Calculated properties

* sodium lanthanum titanate (space group Pmn21, No. 31), (010) slab: DFT-r2SCAN surface energy per unit area 1.07 J m⁻²
* Bi13O20 (space group I23, No. 197): DFT-r2SCAN average volume per atom 16.7 Å³ per atom [measured: volume = 16.32 Å³/atom (diffraction)]
* Sr2Ga(PO4)(OH)4 (space group I-4, No. 82): DFT-r2SCAN average volume per atom 11.3 Å³ per atom
* CdAl2SeS3 (space group Pnma): HSE06+D3 magnetic moment per atom 0.00 Bohr magnetons per atom
* Y5Ge3C (space group P63/mcm, No. 193), (10-11) slab: DFT-PBEsol vacuum work function 2.88 eV
* K2SrCu4O8 (space group Immm): DFT-r2SCAN incompressibility 58 GPa
* LiMgZn12AlGeF32 (space group P1): r²SCAN+rVV10 hole self-trapping energy 1.74 eV, energy of the self-trapped hole level above the valence band maximum 3.35 eV
* schafarzikite-type zinc antimonite: r²SCAN+rVV10 calculated bandgap energy 2.91 eV
* KMg16Zn15Te31I (space group Cm, No. 8): HSEsol density ρ 4.56 g/cm^3
* tricalcium silicate (space group P4/ncc, No. 130), (100) slab: G0W0 from r²SCAN, with the vacuum from r²SCAN (remark: about 2.0 eV more on a face of like energy) ionisation potential of the most stable crystal face from one-shot GW 5.85 eV, electron affinity χ of the lowest-energy surface from G_0W_0 -0.84 eV
* Cu4SnSiTe6 (space group P1): DFT-HSE06 calculated direct band gap 0.65 eV, calculated E_gap with SO coupling 0.32 eV
* K2Ti3O7 (space group P21/m, No. 11): DFT-r2SCAN formation energy -3.04 eV/atom
* RaTe (space group Cmcm): HSE06+D3 calculated direct band gap 2.22 eV, calculated E_gap with SO coupling 2.02 eV, density ρ 7.19 g/cm^3, energy relative to competing phases 63 meV per atom
* MgSe2 (space group Pnnm, No. 58): G0W0 with spin-orbit coupling calculated bandgap energy 2.60 eV
* FeNb2O3 (space group P4/mmm, No. 123): DFT-PBEsol formation energy -1.81 eV/atom
* IrPd8Au3Sn12 (space group P2/m, No. 10): DFT-r2SCAN incompressibility 114 GPa